Calculated properties

Formula & Space group & System & Theory & Remark & Result & measured \\
\hline
monoclinic Cd$_2$Pb$_3$S$_3$Te$_2$ & No. 8 & neutral antisite Pb on the Te sublattice (site 1 of 2), 30-atom cell & GGA-PBEsol & doubtful & total magnetization of the cell 0.208 μ_B; largest local magnetic moment (spin contribution) 0.036 μ_B & - \\
MnCoPd2 & Pmmm & - & PET-OMat-S (machine-learned potential) & - & cell volume per atom 14 Å3/atom & - \\
orthorhombic FeNaF$_3$ & No. 63 & (110) surface plane, 6.0 Å film & r²SCAN+rVV10 & doubtful: differences from other cells or methods may come from unequal k-meshes, smearings or other settings & largest local magnetic moment (spin contribution) 3.369 μ_B & - \\
cubic HfP & No. 225 & (001) surface plane, 13.1 Å film & LDA & doubtful: it includes the strain energy of another functional's geometry & surface energy 1.2 J/m^2 & - \\
trigonal ordered In$_{0.25}$Ga$_{0.75}$S & No. 156 & neutral vacancy on the S sublattice (site 2 of 4), 32-atom cell & HSE06@PBE & - & calculated max. energy gap near E$_F$ 0.831 eV; calculated highest occupied to lowest unoccupied eigenvalue gap 0.831 eV & - \\
Cr2I5Br & - & sheet & vdW-DF2 & doubtful & CBM depth below vacuum 4.3 eV & - \\
monoclinic Zn$_4$CdS$_4$Te & No. 8 & neutral Cu in an interstitial position, 30-atom cell, from the pure elements & PET-OMat-S (machine-learned potential) & - & E$_f$ 1.6 eV & - \\
monoclinic ScLuLa$_2$O$_6$ & No. 6 & - & MACE-MPA-0 (machine-learned potential) & - & enthalpy of formation -3.6 eV atom⁻¹ & - \\
tetragonal HfSi$_4$C$_5$ & No. 82 & (100) surface plane, 14.1 Å film & LDA & doubtful: it includes the strain energy of another functional's geometry & surface energy 3.8 J/m^2 & - \\
monoclinic VHfS$_4$ & No. 10 & - & optB88-vdW & - & near-Fermi-level density of states (DOS, window half-width ≈ 0.2 eV) 0.474 states/eV per atom; spin polarization around the Fermi energy 84.78 %; largest local magnetic moment (spin contribution) 1.028 μ_B & - \\
hexagonal CdAg$_3$ & No. 194 & (0001) surface plane, 4.7 Å film & GGA-PBE & doubtful: it includes the strain energy of another functional's geometry & surface energy 0.6 J/m^2 & - \\
orthorhombic Al$_3$Mg$_5$ & No. 38 & - & GGA-PBE & - & cell volume per atom 20 Å3/atom & - \\
trigonal MoWSTe$_3$ & No. 164 & neutral antisite W on the Te sublattice (site 1 of 3), 36-atom cell & rev-vdW-DF2 & - & average displacement of first-nearest-neighbor atoms away from the defect site -0.203 angstrom; maximum host-atom displacement Δr$_{max}$ 0.205 angstrom & - \\
monoclinic VTiO$_4$ & No. 7 & - & GGA-PBE & - & magnetic moment 0.2 μB/atom & - \\
Nb2Se3 & P21/m & - & PET-MAD-S 1.6 (machine-learned potential) & - & cell volume per atom 21 Å3/atom & volume 20.02 Å³/atom (diffraction) \\
orthorhombic Ga$_2$AlP$_2$As & No. 44 & - & GGA-PBE & - & unit-cell edge length a 3.946 angstrom; b 3.947 angstrom; cell parameter along the c axis 16.75 angstrom & - \\